DFT results

[DFT-LDA] MgZrPd2 (Fm-3m, No. 225): elastic constant C44 = 54.51 GPa, Poisson's ratio (Hill average) = 0.375, longitudinal speed of sound in a polycrystal = 4.930 km/s, transverse speed of sound in a polycrystal = 2.204 km/s, elastic Debye temperature = 290.5 K
[r²SCAN] NiGaSi2O6 (R3, No. 146), ordered, space group R3, 50% unlike pairs: energy of formation = -2.13 eV per atom
[DFT-LDA] NbO (P4/nmm): energy of formation = -2.07 eV per atom [measured: NbO (Pm-3m): formation enthalpy = -406 kJ/mol (298 K)]
[EV93] Ge2O3 (R-3, No. 148): mean electron mass = 1.45 electron masses
[Stillinger-Weber (force field)] HgZn4SSe4 (R3m, No. 160): lowest optical phonon at the zone centre (negative if imaginary) = 36.41 cm⁻¹
[DFT-LDA] β-RbCuC2: shear modulus (Hill average) = 17.24 GPa, Young's modulus (Hill average) = 45.02 GPa, elastic constant C11 = 32.58 GPa, elastic constant C12 = 20.09 GPa, elastic constant C13 = 0.93 GPa
[WC] Ba2CaWO6 (C2/m): calculated band gap = 2.92 eV [measured: Ba2CaWO6 (I4/m): optical gap = 3.6 eV (at room temperature, from the onset of optical absorption)]
[SevenNet-l3i5 (machine-learned potential)] ScPt6Ag (P4/mmm, No. 123): energy of formation = -0.54 eV per atom
[HSE12] Cs2NiRhS4 (P2/c, No. 13), -3% strain along the [010] axis, no transverse cell relaxation (remark: doubtful): calculated band gap = 0.26 eV
[BLYP] W2Ti (Cmcm, No. 63): density of states within about 0.2 eV of the Fermi level = 0.853 states/eV per atom
[vdW-DF-C09] CsTaCl6 (C2/m) (remark: doubtful: it relaxed to a cell whose proportions differ from the given one's by over 8%): volume = 28.4 Å³ per atom
[GGA-PBEsol] HgInAsS (R3m, No. 160) (remark: without LO-TO splitting): top optical phonon = 275 cm⁻¹
[GGA-PBEsol] RbPbBr3 (Pnma, No. 62), keeping the CsPbBr3 lattice: mean electron mass = 0.59 electron masses
[r²SCAN] Cr3Te2Se2 (C2/m), spins alternating (010) planes: net moment = 0.00 μB per atom
[rev-vdW-DF2] VWIn (P3m1): energy of formation = 0.29 eV per atom
[GGA-PBEsol] AgLi2LaBi2 (P-3m1, No. 164): lattice constant a = 4.672 Å, lattice constant c = 7.376 Å, density = 8.081 g/cm³, mean distance to the nearest neighbour = 2.904 Å